Simulation summary

formula, space group, case, functional, remark, result, experiment
InN, F-43m, +2% uniaxial strain along [110], SOGGA11, -, mean atomic volume 16 Å³ per atom, unstrained InN (P63mc): volume = 15.39 Å³/atom (diffraction)
tetragonal Al3AuSr, I4mm, -, DFT-PBEsol, -, ΔE_f -0.5 eV/atom, -
rock-salt CdSe, -, -1% biaxial strain in the (001) plane, DFT (r2SCAN), -, wavenumber of the lowest-lying optical phonon at the Brillouin zone centre (negative if imaginary) 75.26 1/cm, -
monoclinic SnBa4SiO8, Pm, -, r2SCAN+D3(BJ)-ATM, -, theoretical electronic band gap 3.9 eV, -
orthorhombic Ni3CuRh2, Cmmm, -, r2SCAN+rVV10, -, ΔE_f 0.1 eV/atom, -
orthorhombic CrNb5, Cmmm, at 10 GPa, r2SCAN+rVV10, -, mean atomic volume 16 Å³ per atom, -
monoclinic NiY, P21/m, -, DFT (r2SCAN), -, theoretical electronic band gap 0.0 eV, -
rhombohedral ScZnAsSe, R3m, -, PET-OMat-S (machine-learned potential), -, G_VRH 12.26 GPa; E_VRH 34.03 GPa; elastic tensor component C11 65.62 GPa; elastic tensor component C12 38.35 GPa; elastic tensor component C13 40.32 GPa; elastic tensor component C33 95.38 GPa, -
TaTiRu3Co3, P4mm, -, SevenNet-0 (machine-learned potential), -, G_VRH 44.80 GPa; E_VRH 125.8 GPa; elastic tensor component C11 248.5 GPa; elastic tensor component C12 191.2 GPa; elastic tensor component C13 201.7 GPa; elastic tensor component C33 285.5 GPa, -
tetragonal Rb4OBrI, I4mm, on the lattice of K4OBrI, r2SCAN+D3(BJ)-ATM, -, wavenumber of the lowest-lying optical phonon at the Brillouin zone centre (negative if imaginary) 34.93 1/cm, -
cubic HfCs2F6, Fm-3m, -, DFT (LDA), -, electron effective mass m* 0.50 m_0, -
trigonal AlIn2N3, P3m1, at 10 GPa, DFT (r2SCAN), -, wavenumber of the lowest-lying optical phonon at the Brillouin zone centre (negative if imaginary) 64.85 1/cm; direction-averaged lattice contribution to the thermal conductivity at room temperature 67.97 W/(m K); in-plane (⊥ c) lattice thermal conductivity at room temperature 77.01 W/(m K); c-axis κ_lat at room temperature 49.89 W/(m K); isotropic average of the lattice thermal conductivity tensor at room temperature in the absence of isotopic disorder 68.43 W/(m K), -
monoclinic Al3Ni, C2/m, +2% uniaxial strain along [100], vdW-DF2, doubtful: it relaxed to a cell whose proportions differ from the given one's by over 8%, mean atomic volume 15 Å³ per atom, -
orthorhombic TaLuO4, Cmc21, -, SevenNet-l3i5 (machine-learned potential), -, mean atomic volume 13 Å³ per atom, TaLuO4 (P2/c): volume = 11.92 Å³/atom (diffraction)
tetragonal SnCd2GeAs4, I-4, -, DFT (LDA), -, theoretical electronic band gap 0.0 eV, -
orthorhombic W4TaTi, Cmmm, -, EAM (force field), -, mean atomic volume 16 Å³ per atom, -
LiRh6Si4, P-6m2, -, r2SCAN+SOC, -, "near-Fermi-level density of states (DOS, window half-width ≈ 0.4 eV) 0.406 states/eV per atom", -
wurtzite-derived Mg2PN3, -, -, r2SCAN+D4, -, theoretical minimum direct energy gap 5.080 eV, -
rhombohedral InNi3Mg2, R-3m, -, DFT-PBEsol, -, bulk modulus K 113 GPa, -
Fe2AlSi, P4/mmm, -, DFT (LDA), -, Debye temperature from elastic constants 703.8 K, -
La2Al2TeSe3, Pm, -, r2SCAN+SOC, -, electron effective mass m* 0.77 m_0, -
orthorhombic TlRb2I3, Immm, -1.5% biaxial strain in the (001) plane, hybrid DFT (HSE06), -, theoretical electronic band gap 4.2 eV, -
cubic MgInF3, Pm-3m, -, DFT (LDA), -, mean atomic volume 13 Å³ per atom, -
cubic Co2TiGe, Fm-3m, +2% biaxial strain in the (110) plane, DFT (LDA), -, mean atomic volume 12 Å³ per atom, -
Sn2PtS3Se3, Cm, at 3 GPa, r2SCAN+rVV10, -, d_max from Pt to its first coordination shell 2.508 angstrom; (V − V_0)/V_0 -7.607 %, -
hexagonal Ti6SeO5, P-62m, -, hybrid DFT (HSE06), -, ΔE_f -2.1 eV/atom, -
Sr2Au, I4/mmm, -, DFT (LDA), -, ΔE_f -0.5 eV/atom, -
orthorhombic SiSe2, Ibam, -, HSE06+D3, without LO-TO splitting, maximum zone-center phonon frequency (no LO-TO splitting) 524 1/cm, "highest zone-centre phonon = 515 cm⁻¹ (bulk chain structure of edge-sharing tetrahedra, Raman)"
tetragonal Mn3Al2Hf, P4/mmm, +3.6% shear strain between [100] and [001], DFT-PBEsol, without LO-TO splitting, maximum zone-center phonon frequency (no LO-TO splitting) 333 1/cm, -
monoclinic PbCaSr2Te4, P2/m, +0.5% uniaxial strain along [001], evGW0@r2SCAN, -, theoretical minimum direct energy gap 3.162 eV, -
tetragonal PdLaGe, I41md, -, DFT (r2SCAN), -, wavenumber of the lowest-lying optical phonon at the Brillouin zone centre (negative if imaginary) 62.80 1/cm, -
Hf3S2SeTe3, R3, -2% biaxial strain in the (0001) plane, r2SCAN+rVV10, -, theoretical electronic band gap 0.0 eV, -